{"formula": "2H-tungsten disulphide", "xc": "PBEsol0", "calculated band gap [eV]": 2.23, "observed": "band gap = 1.35 eV (indirect, bulk)"}
{"formula": "TiNi6Al", "sg": "P4/mmm", "xc": "r²SCAN", "calculated band gap [eV]": 0.00}
{"formula": "tetragonal barium titanium oxide", "sg": "P4mm", "xc": "GW (G0W0 from PBE)", "calculated band gap [eV]": 3.32, "observed": "band gap = 3.3 eV (perovskite, approximate)"}
{"formula": "InGaAlN3", "sg": "P3m1", "case": "+2.4% [0001] uniaxial strain, lateral dimensions fixed", "xc": "HSE06@PBE", "calculated band gap [eV]": 1.72}
{"formula": "InSbSTe2", "case": "two-dimensional crystal", "xc": "revPBE", "calculated band gap [eV]": 0.58}
{"formula": "PbZnS2", "sg": "R-3m", "xc": "GGA-PBE", "calculated band gap [eV]": 0.21}
{"formula": "manganese phosphorus trisulfide (MnPS3)", "sg": "C2/m", "case": "+2.25% [010] uniaxial strain", "xc": "rev-vdW-DF2", "calculated band gap [eV]": 1.00, "observed": "unstrained MnPS3 (C2/m): band gap = 3.0 eV"}
{"formula": "CrZrO3", "sg": "Pnma", "xc": "r2SCAN+rVV10", "remark": "not the ground state", "calculated band gap [eV]": 0.61}
{"formula": "willemite-II silicon nitride", "case": "biaxially strained by -1.5% in the (111) plane", "xc": "SCAN", "calculated band gap [eV]": 4.71, "observed": "unstrained Si3N4 (amorphous): band gap = 5.0 eV (298 K)"}
{"formula": "nevskite (BiSe)", "sg": "P-3m1", "case": "+1.5% biaxial strain in the (0001) plane", "xc": "PBE+D3(BJ)", "calculated band gap [eV]": 0.00}
{"formula": "GaAlO3", "sg": "R3c", "case": "+1% equibiaxial strain in (0001), other strain components zero", "xc": "HSE06@PBE", "calculated band gap [eV]": 5.75, "observed": "GaAlO3 (alloy, R-3c): band gap = 6.45 eV (film, XPS energy-loss onset)"}
{"formula": "LaBiAl2O6", "sg": "P42/mcm", "case": "at p = 16 GPa", "xc": "r²SCAN", "calculated band gap [eV]": 3.58}
{"formula": "BiSbTe3", "sg": "P2/m", "case": "+3% [010] uniaxial strain, lateral dimensions fixed", "xc": "vdW-DF-cx", "remark": "doubtful: the gap is so narrow that the bands may be crossed or inverted", "calculated band gap [eV]": 0.11}
{"formula": "rutile magnesium fluoride", "sg": "P42/mnm", "xc": "HSE03", "calculated band gap [eV]": 9.02, "observed": "optical gap = 11.8 eV (single crystal, approximate one-photon absorption edge)"}
{"formula": "Hf5SiN8", "sg": "F-43m", "xc": "HSE06@PBE", "calculated band gap [eV]": 2.23}
{"formula": "germanium(II) oxide (GeO)", "case": "two-dimensional crystal", "xc": "DFT-LDA", "calculated band gap [eV]": 2.02}